DFT results

Crystal	Space group	Case	Theory	Remark	Result	measured
Ti3Co	Immm	-	DFT-r2SCAN	-	density 5.691 g/cm³; mean distance to the nearest neighbour 2.559 Å; lattice constant a 3.068 Å; lattice constant b 4.366 Å; lattice constant c 8.823 Å; mean distance from the Co site to its 8 nearest neighbours 2.595 Å	-
niobium subnitride	P63/mmc	-	DFT-PBEsol	-	density 8.324 g/cm³; mean distance to the nearest neighbour 2.209 Å; lattice constant a 2.925 Å; lattice constant c 10.76 Å; mean distance from the Nb site to its 3 nearest neighbours 2.209 Å	Nb2N (hexagonal, P63/mmc): density 8.31 g/cm³ (theoretical density)
HgBe5S3Se3	P3m1	-	DFT-r2SCAN	-	density 4.581 g/cm³; mean distance to the nearest neighbour 2.192 Å; lattice constant a 3.644 Å; lattice constant c 18.24 Å; mean distance from the Be site to its 4 nearest neighbours 2.208 Å	-
NbSi5Mo2Ru4	I4/mmm	-	DFT-r2SCAN	-	density 8.552 g/cm³; mean distance to the nearest neighbour 2.577 Å; lattice constant a 4.215 Å; lattice constant c 18.14 Å; mean distance from the Nb site to its 8 nearest neighbours 2.619 Å	-
Rh4Fe	I4/m	-	DFT-r2SCAN	not the ground state	density 11.46 g/cm³; mean distance to the nearest neighbour 2.652 Å; lattice constant a 5.968 Å; lattice constant c 3.805 Å; mean distance from the Fe site to its 12 nearest neighbours 2.675 Å	-
In2Sc3N5	R3m	-	DFT-r2SCAN	-	density 4.849 g/cm³; mean distance to the nearest neighbour 2.110 Å; lattice constant a 3.490 Å; lattice constant c 42.33 Å; mean distance from the In site to its 4 nearest neighbours 2.162 Å	-
SrAl2Si2O8	P-3	-	DFT-r2SCAN	-	density 3.036 g/cm³; mean distance to the nearest neighbour 1.707 Å; lattice constant a 5.200 Å; lattice constant c 7.607 Å; mean distance from the Sr site to its 6 nearest neighbours 2.602 Å	c = 7.56 Å (powder XRD); SrAl2Si2O8 (phase not stated): density 3.12 g/cm³
AuPd2	I4/mmm	-	DFT-r2SCAN	doubtful: two programs disagree under PBEsol	density 14.33 g/cm³	-
Al2NP	Pmn21	-	DFT-r2SCAN	-	density 2.802 g/cm³; mean distance to the nearest neighbour 2.017 Å; lattice constant a 3.428 Å; lattice constant b 6.177 Å; lattice constant c 5.537 Å; mean distance from the Al site to its first shell of neighbours 1.981 Å	-
Ca2ICl3	Cm	-	r²SCAN+D3(BJ)	-	density 2.742 g/cm³; mean distance to the nearest neighbour 2.799 Å; lattice constant a 25.20 Å; lattice constant b 4.194 Å; lattice constant c 7.220 Å; β of the conventional cell 95.75 °	-
Sn8PbGe	P4/m	-	DFT-PBEsol	-	density 7.822 g/cm³; mean distance to the nearest neighbour 3.121 Å; lattice constant a 7.219 Å; lattice constant c 5.008 Å; mean distance from Pb to its 12 nearest neighbours 3.408 Å; mean distance from Ge to its 12 nearest neighbours 3.254 Å	-
Sc2NaCuO4	R-3m	m/n superlattice, m = 2, n = 2	DFT-HSE06	-	density 3.689 g/cm³; mean distance to the nearest neighbour 2.008 Å; lattice constant a 3.225 Å; lattice constant c 72.10 Å; mean distance from Cu to its 2 nearest neighbours 1.838 Å; mean distance from Na to its 2 nearest neighbours 2.102 Å	-
La2CoNi5Cu4	Cmmm	-	DFT-r2SCAN	-	density 8.385 g/cm³; mean distance to the nearest neighbour 2.529 Å; lattice constant a 5.077 Å; lattice constant b 8.681 Å; lattice constant c 7.947 Å; mean distance from Ni to its 8 nearest neighbours 2.492 Å	-
NbRu3Al2	Cmmm	-	DFT-r2SCAN	-	density 8.811 g/cm³; mean distance to the nearest neighbour 2.617 Å; lattice constant a 4.305 Å; lattice constant b 12.78 Å; lattice constant c 3.083 Å; mean distance from the Nb site to its 8 nearest neighbours 2.649 Å	-
MoVFeAl	P4mm	-	DFT-r2SCAN	doubtful	density 6.834 g/cm³; mean distance to the nearest neighbour 2.598 Å; lattice constant a 3.116 Å; lattice constant c 5.748 Å; mean distance from the V site to its 14 nearest neighbours 2.811 Å	-
Zn2Sc2Zr	I4/mmm	-	DFT-r2SCAN	-	density 5.242 g/cm³; mean distance to the nearest neighbour 2.864 Å; lattice constant a 3.150 Å; lattice constant c 19.92 Å; mean distance from the Zn site to its 12 nearest neighbours 2.911 Å	-